First-principles data

- Ruddlesden–Popper Sr4Ru3O10 (space group No. 64): r²SCAN (remark: the magnetic order is undecided) net magnetic moment μ 0.35 Bohr magnetons per atom
- CuFe2Mo3O12 (space group No. 2): r2SCAN+U (remark: the magnetic order is undecided) net magnetic moment μ 0.06 Bohr magnetons per atom
- CsAgZrS3(010) surface (space group No. 11): r²SCAN surface energy per unit area 0.34 J/m^2
- CaCo7Si3 (space group No. 139): r²SCAN G-modulus 89 GPa, Young's modulus (Y) 223 GPa
- Rh3In2P (space group No. 213): GGA-PBEsol net magnetic moment μ 0.00 Bohr magnetons per atom
- CaCd2P2 (space group No. 164): r2SCAN+rVV10 average volume per atom 22.1 Å3/atom [measured: volume = 22.28 Å³/atom (diffraction)]
- tetragonal CsN3(100) surface: r2SCAN+rVV10 surface energy per unit area 0.26 J/m^2
- Li16BaLa7Al7SiO32 (space group No. 82): HSE average volume per atom 11.3 Å3/atom
- ordered V3Ge0.5Si0.5(312) surface (space group No. 200): r²SCAN surface energy per unit area 2.50 J/m^2
- Ti3B16O6N16(0001) surface (space group No. 147): r²SCAN surface energy per unit area 0.06 J/m^2
- Ca4MgSn5F30 (space group P-1), (-211) surface, atoms: as cut, against: CdTe: r2SCAN+rVV10 ionization potential (semilocal DFT) 10.82 eV, EA (semi-local DFT) 4.67 eV, ΔEc relative to CdTe without a hybrid functional -0.34 eV, semilocal valence band offset (hole barrier) from CdTe 5.32 eV, barrier height min(Φe, Φh) from CdTe at the semi-local DFT level -0.34 eV
- Co2IrPd6Pt (space group P4/mmm): r²SCAN bulk elastic modulus 203 GPa